[PET-MAD-S 1.6 (machine-learned potential)] Ta6CN2 (space group P312): lowest ω_opt(Γ) (< 0 if imaginary) = 101.1 cm-1
[DFT-PBE] MoReSe4, 2D sheet, keeping the MoReS4 lattice: vacuum work function = 4.2 eV
[DFT-PBEsol] B2 CuPd, -2% biaxial strain parallel to (001): lowest ω_opt(Γ) (< 0 if imaginary) = 219.2 cm-1
[DFT-PBEsol] MgSiSb2 (space group Pna21): formation energy from the elements = 0.0 eV/atom
[SevenNet-l3i5 (machine-learned potential)] Mn3NiN (space group P-4m2) (remark: doubtful): shear modulus (VRH average) = 37.94 GPa, Young's modulus E in the Hill approximation = 104.4 GPa, Voigt-Reuss-Hill Poisson ratio ν_VRH = 0.376, longitudinal wave velocity of the polycrystalline aggregate = 5.236 km s⁻¹, transverse acoustic velocity vT in polycrystalline form = 2.331 km s⁻¹, Debye temperature from elastic constants = 349.0 K
[GLLB-SC] 8H-SiC: calculated energy band gap = 3.0 eV; vs lab value: band gap = 2.8 eV (8-layer polytype, optical)
[SevenNet-0 (machine-learned potential)] CoNi3Ge2Si2 (space group Pm): bulk modulus B = 156 GPa
[DFT (r2SCAN)] PtIrSi2 (space group Pmn21), +2% biaxial strain in the (001) plane, other dimensions held: near-Fermi-level density of states (DOS, window half-width ≈ 0.2 eV) = 0.126 states/eV per atom
[DFT-PBE] Ce2SnSiO8 (space group I-4m2), +2% biaxial strain in the (110) plane, other dimensions held (remark: without LO-TO splitting): highest phonon wavenumber at q = 0 (without LO–TO splitting) = 790 cm-1
[DFT (r2SCAN)] Ca4Nb2O9 (space group P-3m1): V/N = 14 A^3/atom
[DFT (LDA)] BaAl2HfO6 (space group Imm2): formation energy from the elements = -3.6 eV/atom
[rev-vdW-DF2] HfNbO4 (space group P-4m2), +2% biaxial strain parallel to (001) (remark: doubtful: the average over energy may be far from the value at the Fermi level itself, and can even change the other way): near-Fermi-level density of states (DOS, window half-width ≈ 0.2 eV) = 0.651 states/eV per atom
[DFT-PBE] YBa2NbO6 (space group P4/mmm) (remark: doubtful: the gap is so narrow that the bands may be inverted): hole effective mass (harmonic mean over directions) = 0.724 m0
[PET-OMat-S (machine-learned potential)] D022 VPt3 (space group I4/mmm), uniaxial strain ε = -3% along [110]: V/N = 15 A^3/atom; vs lab value: unstrained VPt3 (I4/mmm): volume = 14.36 Å³/atom (diffraction)
[DFT-PBEsol] CSi3 (space group P-4m2): lowest ω_opt(Γ) (< 0 if imaginary) = 174.3 cm-1
[DFT-PBEsol] α-Mg3Sb2, -0.75% biaxial strain parallel to (0001): V/N = 25 A^3/atom; vs lab value: unstrained Mg3Sb2 (P-3m1): volume = 26.18 Å³/atom (diffraction)